Simulation summary

Ge7Si in P3m1, (0001)-plane biaxial strain: +2% | PBEsol | volume per atom: 23.3 A^3/atom
ScAlN2 in Pna21, -1.5% biaxial strain in the (100) plane | SevenNet-0 (machine-learned potential) (remark: doubtful: it relaxed to a cell whose proportions differ from the given one's by over 8%) | volume per atom: 12.2 A^3/atom
rutile HfO2 in P42/mnm, -1.5% biaxial strain in the (001) plane | LDA | softest optical mode frequency at q = 0 (negative if unstable): 75.02 cm-1
HfZrNi2Sn2 in R3m | PBE | harmonic mean of the directional hole effective masses: 0.597 mₑ
HfVNbN3 in Imm2, at 16 gigapascals | PBEsol | D(E) averaged from about 0.2 eV below to about 0.2 eV above EF: 0.441 states/eV per atom
Ba2TiSnO6 in P4/mmm, -1% biaxial strain in the (110) plane | PBEsol (remark: doubtful) | harmonic mean of the directional hole effective masses: 1.110 mₑ
Se in P3_121, under biaxial strain of +2% in the (0001) plane, other dimensions fixed | vdW-DF2 | strain energy Es: 2.277 meV atom⁻¹ | average in-plane stress (tensile positive): 0.557 GPa
MoPd2NiGe2 in P-4m2 | MACE-MPA-0 (machine-learned potential) | heat of formation: -0.23 eV per atom
Mn3Fe3Ga2 in Amm2 | PBEsol | volume per atom: 11.4 A^3/atom
Ba3ZrSn2O9 in P-3m1 | PBEsol | volume per atom: 14.2 A^3/atom
NiVTe4 in P2_1/m | PBEsol | volume per atom: 23.8 A^3/atom
nickelskutterudite (NiAs3) in Im-3 | SevenNet-l3i5 (machine-learned potential) | modulus of rigidity (Hill average): 34.31 GPa | polycrystalline Young's modulus (Hill): 92.08 GPa | stiffness matrix element C11: 164.1 GPa | stiffness matrix element C12: 63.69 GPa | stiffness matrix element C44: 26.48 GPa | VRH Poisson's ratio: 0.342
PdP2 in C2/c | MACE-MPA-0 (machine-learned potential) | softest optical mode frequency at q = 0 (negative if unstable): 138.9 cm-1
NbW2CN2 in P-6m2 | PET-OMAD-S (machine-learned potential) | softest optical mode frequency at q = 0 (negative if unstable): 137.6 cm-1
FePd6Au in P4/mmm | MACE-MPA-0 (machine-learned potential) | bulk elastic modulus: 156 GPa
monoclinic Ba2BiTaO6, (100)-plane biaxial strain: -1.5% | PBEsol | distance from bismuth to the furthest atom in its first coordination sphere: 2.370 angstrom | strain perpendicular to the (100) plane: 1.063 %
Ga3Al2BN6 in Cm | SevenNet-0 (machine-learned potential) | volume per atom: 10.3 A^3/atom
Cr3TaCN3 in P3m1 | PET-MAD-S 1.6 (machine-learned potential) (remark: without LO-TO splitting) | maximum zone-center phonon frequency (no LO-TO splitting): 721 cm-1
NbN in I4_1md, (001)-plane biaxial strain: -1.5% | r2SCAN | softest optical mode frequency at q = 0 (negative if unstable): 224.7 cm-1
Ge3SiO8 in P2/m, -1.6% uniaxial strain parallel to [001] | HSE06@PBE | calculated band gap: 3.74 eV
MnCo4Ni3 in P-4m2 | r2SCAN | D(E) averaged from about 0.2 eV below to about 0.2 eV above EF: 0.670 states/eV per atom | degree of spin polarisation around EF: -57.24 % | largest local magnetic moment (spin contribution): 3.492 μ_B
chalcopyrite CuGaSe2 in I-42d | MACE-MPA-0 (machine-learned potential) | heat of formation: -0.50 eV per atom; vs observed: formation enthalpy = -316.6 kJ/mol
Ga3AlO6 in Cm, (001)-plane biaxial strain: +1.6% | HSE06@PBE | calculated band gap: 4.34 eV; vs observed: Al0.5Ga1.5O3 (alloy, monoclinic beta, C2/m): band gap = 5.15 eV (film, XPS energy loss onset)
CoMg3O4 in Pm | LDA | largest local magnetic moment (spin contribution): 2.344 μ_B
SnGePb4 in P3m1 | PET-MAD-S 1.6 (machine-learned potential) | softest optical mode frequency at q = 0 (negative if unstable): 19.66 cm-1
NaSiVO5 in C2/c | PBE+U | heat of formation: -2.63 eV per atom
Co3Pd4Ni3 in Cm, -2.4% uniaxial strain along [100] | PBEsol | volume per atom: 12.2 A^3/atom
V4Co2C in Fd-3m | PBE | heat of formation: -0.30 eV per atom
GeSi2 in P3m1, -2.4% biaxial strain in the (11-20) plane, other dimensions held | HSE06 | calculated band gap: 0.78 eV
Y2C2IBr, sheet, +3% uniaxial strain in its plane, at right angles to a shortest lattice vector | PBE (remark: doubtful) | E_vac − EF: 4.65 eV
GaAs | PBE | calculated density: 5.054 g cm⁻³ | average nearest-neighbor distance ⟨dNN⟩: 2.490 angstrom | lattice parameter a: 5.750 angstrom | average Ga-site bond length (4 nearest neighbors): 2.490 angstrom; vs observed: density = 5.318 g/cm³ (298 K), a = 5.653 Å (zincblende, 300 K)
tetrataenite (NiFe), at 20 gigapascals | PBEsol | D(E) averaged from about 0.2 eV below to about 0.2 eV above EF: 0.603 states/eV per atom | mean Fermi velocity ⟨vF⟩: 4.772 10⁵ m/s | degree of spin polarisation around EF: -27.88 % | largest local magnetic moment (spin contribution): 2.518 μ_B; vs observed: Fe0.5Ni0.5 (alloy, Fm-3m) at ambient pressure: ordered moment = 2.54 μB (single crystal, for Fe, 300 K, disordered, neutron scattering)